Calculated properties

crystal & space group & system & functional & remark & result & experiment \\
\hline
Bi4Se3SCl4 & Pm & - & DFT-LDA & doubtful: it includes the strain energy of another functional's geometry & ΔE_f -0.74 eV per atom & - \\
Nb3NiZn & I4mm, no. 107 & - & GGA-PBE & - & ΔE_f -0.08 eV per atom & - \\
Cu & - & neutral C_i center, vs. pure elements, 27 atoms/cell & MACE-MPA-0 (machine-learned potential) & - & formation energy E_f 2.71 eV & - \\
ZrS2 & P21/c & (010) surface, 9.5 Å film & PBE0@PBE & - & ionization potential 4.97 eV & ZrS2 (P-3m1): ionisation energy = 6.9 eV (single crystal, (001) face, photoemission threshold) \\
TlSe & I4/mcm & (101) surface, 10.3 Å film & DFT-LDA & doubtful: the cells may differ in a second way, such as a distortion that only some of them made, so their differences needn't come from the stated change & ionization potential 5.17 eV & - \\
LaSnPb2 & P4/mmm, no. 123 & - & GGA-PBE & - & ρ 9.328 g cm⁻³; mean nearest-neighbour distance 3.480 Å; a 4.922 Å; unit-cell parameter c 4.938 Å; Sn–neighbour distance averaged over the 12 closest atoms 3.484 Å; Pb–neighbour distance averaged over the 12 closest atoms 3.484 Å & - \\
Cr3S4 & C2/m, no. 12 & (001) facet, 10.4 Å thick layer & GGA-PBEsol & not the ground state & average DOS within approximately ±0.2 eV of the Fermi level 0.465 states/eV per atom; spin polarization near the Fermi level 34.13 %; maximum site-projected spin moment 2.663 Bohr magnetons & - \\
YScN2 & C2/m, no. 12 & C_N center (next to 3 Sc and 3 Y), dopant: C, 8.33% & r2SCAN meta-GGA & doubtful: the moment doesn't fit the electron count, so bands are partly filled on this k-mesh & net spin magnetisation per cell 0.630 Bohr magnetons; maximum site-projected spin moment 0.179 Bohr magnetons & - \\